First-principles data

Within SevenNet-0 (machine-learned potential), tetragonal HfCoNiSi2 in I-4m2 is found to have a volume of 13.5 Å³ per atom.

Within PBEsol, a neutral missing arsenic atom (next to 4 Al) in orthorhombic GaAl4As5 in Imm2 (30-atom cell) (remark: doubtful: the moment doesn't fit the electron count, so bands are partly filled on this k-mesh) is found to have a net spin moment of the cell of 0.889 μB and a largest spin moment on one atom of 0.057 μB.

monoclinic TaNbP2 in Pc was studied in r²SCAN, where its formation energy equals -1.07 eV per atom.

In experiments on undoped WS2 (2H, P63/mmc), the band gap is 1.4 eV (bulk, indirect). Within PBE+D3(BJ), a neutral hydrogen interstitial in hexagonal WS2 in P63/mmc (24-atom cell) is found to have a calculated widest gap near the Fermi level of 0.526 eV and a calculated gap between filled and empty levels of 0.000 eV.

Within PET-OMAD-S (machine-learned potential), monoclinic HfSnS2Se2 in Cm is found to have a shear modulus (Hill average) of 23.52 GPa, a Young's modulus (Hill average) of 58.40 GPa and a Poisson's ratio (Hill average) of 0.242.

Within revPBE, 1T-NiTe2 in P-3m1 is found to have a density of states within about 0.4 eV of the Fermi level of 0.513 states/eV per atom.

Experimentally, bulk CuInS2 (I-42d) has a band gap of 1.5 eV (optical absorption and thermoreflectance). Within PBEsol, the (110) surface of chalcopyrite CuInS2 in I-42d (3.9 Å film) is found to have a calculated band gap of 1.40 eV.

Within PBE+D3(BJ), a (001) slab of orthorhombic CdAs in Pbca (12.2 Å film) is found to have an electron affinity of 4.11 eV.

Within PBEsol, a (100) slab of orthorhombic TaNbSb2 in Imm2 (3.7 Å film) is found to have a work function of 4.85 eV.

Within SCAN, a neutral missing iridium atom in cubic Nb3Ir in Pm-3n (32-atom cell) is found to have a density of states within about 0.4 eV of the Fermi level of 0.748 states/eV per atom.

In experiments on bulk AgGaS2 (I-42d), the band gap is 2.7 eV (77 K, photoluminescence excitation). The (110) surface of chalcopyrite AgGaS2 in I-42d (8.0 Å film) was studied in HSE06@PBE, where its calculated smallest direct gap equals 2.901 eV.

Within LDA, a (110) slab of rock salt ScN (9.5 Å film) is found to have an electron affinity of 3.36 eV.